{"formula": "Hf2MoCu", "sg": "#123", "xc": "rev-vdW-DF2", "volume per atom [Å^3/atom]": 17}
{"formula": "Y2S2Se", "sg": "#71", "xc": "PBEsol", "G_H [GPa]": 26.14, "modulus of elasticity (Hill average) [GPa]": 67.55, "Poisson's ratio (Hill)": 0.292, "isotropic aggregate V_P [km s⁻¹]": 4.719, "transverse sound velocity v_t of the polycrystalline aggregate [km s⁻¹]": 2.558}
{"formula": "CdO", "sg": "#156", "expt.": "CdO (rock salt, Fm-3m): smallest direct gap 2.3 eV", "xc": "r2SCAN+D3(BJ)", "remark": "doubtful: the gap is so narrow that the bands may be crossed or inverted", "calculated E_g (direct) [eV]": 0.121}
{"formula": "Be2Si2P3Sb", "sg": "C2", "xc": "PBEsol", "transverse sound velocity v_t of the polycrystalline aggregate [km s⁻¹]": 4.303, "elastic Debye temperature θ_D [K]": 539.1}
{"formula": "ordered InAs0.4Sb0.6", "sg": "#160", "xc": "PBEsol", "lowest zone-center optical phonon frequency (negative if imaginary) [cm^-1]": 25.38}
{"formula": "CsKAg2O4", "sg": "#5", "case": "(001) biaxial strain, ε = -2%", "xc": "WC", "calculated E_g (direct) [eV]": 1.444}
{"formula": "LuCoC2", "sg": "Amm2", "case": "+1.5% shear strain between [001] and [010]", "expt.": "unstrained LuCoC2 (Amm2): band gap 0 eV (a metal, no gap)", "xc": "HSE06", "calculated band gap E_g [eV]": 0.0}
{"formula": "InGa4PAs4", "sg": "#160", "case": "pressurized to 1 GPa", "xc": "PBEsol", "lowest zone-center optical phonon frequency (negative if imaginary) [cm^-1]": 35.87}